We ran r²SCAN+U on BiCrO3 (Fd-3m, cubic) and found that its volume is 12.4 Å³/atom. Experiment gives BiCrO3 (C2/c) a volume of 11.77 Å³/atom (80 K, diffraction). We ran DFT (r2SCAN) on GdGeIr (Pnma, orthorhombic) and found that its volume is 19.0 Å³/atom. When CLuRu3 (Pm-3m, cubic) is calculated with DFT (r2SCAN), the volume is 13.8 Å³/atom. When Hf2O10Sn3 (C2/m, monoclinic) is calculated with DFT (r2SCAN), the volume is 12.1 Å³/atom. We ran HSEsol on NaSrAs (P-62m) and found that its volume is 26.4 Å³/atom. Experiment gives it a volume of 27.04 Å³/atom (diffraction). When KNbSe3 (P21) is calculated with DFT (r2SCAN), the volume is 28.4 Å³/atom. We ran r²SCAN+U on 1:2 ordered perovskite Ba3CoNb2O9 and found that its volume is 13.7 Å³/atom. When BaMnP2Sn (Cmcm, orthorhombic) is calculated with DFT (r2SCAN), the volume is 25.4 Å³/atom. When ordered Zr0.5Ti0.5F3 (Fm-3m, cubic) is calculated with DFT (PBE), the volume is 17.4 Å³/atom. In experiments on it, the volume is 17.29 Å³/atom (diffraction). When ordered ReTe0.5Se1.5 (P-1, triclinic) is calculated with r²SCAN+rVV10, the volume is 22.2 Å³/atom. We ran DFT (r2SCAN) on RbPO3 (P21/c) and found that its volume is 16.6 Å³/atom. Experiment gives RbPO3 (P21/c) a volume of 16.50 Å³/atom (diffraction). We ran DFT (r2SCAN) on CuLaSi (P63/mmc, hexagonal) and found that its volume is 21.5 Å³/atom. As measured, it has a volume of 21.41 Å³/atom (diffraction). When Ca3Fe2O6 (I4/mmm, tetragonal) is calculated with DFT (PBE), the volume is 12.5 Å³/atom. We ran r²SCAN+D4 on hexagonal Ge2Sb2Te5 (P-3m1) and found that its volume is 30.1 Å³/atom. When AgF3Mn (C2/m, monoclinic) is calculated with r²SCAN+U, the volume is 13.6 Å³/atom. When B2Ru2Th (Fddd, orthorhombic) is calculated with DFT (r2SCAN), the volume is 14.9 Å³/atom. When Zr2CS MAX phase (P63/mmc) is calculated with DFT (PBE), the volume is 15.5 Å³/atom. Experiment gives Zr2CS (P63/mmc) a volume of 15.12 Å³/atom (diffraction). We ran r²SCAN+rVV10 on AgBiTe2 (P63mc, hexagonal) and found that its volume is 29.2 Å³/atom. Experimentally, AgBiTe2 (P-3m1) has a volume of 29.89 Å³/atom (diffraction). When Na2NiTiO4 (P2/m) is calculated with r²SCAN+U, the volume is 10.5 Å³/atom. We ran DFT (r2SCAN) on D022-GeMn3 and found that its volume is 13.8 Å³/atom. When CoFe2S4 (Pban, orthorhombic) is calculated with DFT (r2SCAN), the volume is 21.1 Å³/atom. We ran DFT (PBE) on LiSiY (P-62m, hexagonal) and found that its volume is 20.0 Å³/atom. We ran DFT (PBE) on Li2Pb2O5 (P21/m) and found that its volume is 13.9 Å³/atom. We ran DFT (PBE) on CoFe2Rh (P4/mmm, tetragonal) and found that its volume is 12.7 Å³/atom.